Computed values

tetragonal YTiSn (space group #129) was studied in r2SCAN meta-GGA, where its computed bandgap energy equals 0.0 eV.
Within GGA-PBE, antiperovskite Ca3NBi (space group Pm-3m) (on the lattice of Ca3NSb) is found to have a computed bandgap energy of 0.4 eV.
Within r2SCAN meta-GGA, delta-TiH$_{2}$ (space group #225) ((001) in-plane biaxial strain of +2%, no out-of-plane cell relaxation) is found to have a computed bandgap energy of 0.0 eV. In the lab, unstrained TiH2 (Fm-3m) shows a band gap of 0 eV (metallic, no gap).
hexagonal ZnTe (space group #186) (under biaxial strain of -1.2% in the (0001) plane) was studied in WC, where its computed bandgap energy equals 1.2 eV. As measured, ZnTe (P63mc) has a band gap of 2.3 eV (nanostructure, micro-photoluminescence of single nanowires at room temperature).
Within HSE06@PBE, B3N2P (space group I-4m2) is found to have a computed bandgap energy of 2.2 eV.
rhombohedral KYS$_{2}$ (space group #166) (P = 4 GPa) was studied in HSE06@PBE, where its computed bandgap energy equals 3.2 eV. In the lab, KYS2 (R-3m) shows a band gap of 4.01 eV (doped, band edge in photoluminescence excitation).
rhombohedral NaN$_{3}$ (space group #166) (+3% axial strain in the [0001] direction) was studied in GW (G0W0@PBEsol), where its computed bandgap energy equals 7.6 eV.
tetragonal GaBAs$_{2}$ (space group #115) (under biaxial strain of +2% in the (001) plane) was studied in MS2, where its computed bandgap energy equals 1.0 eV.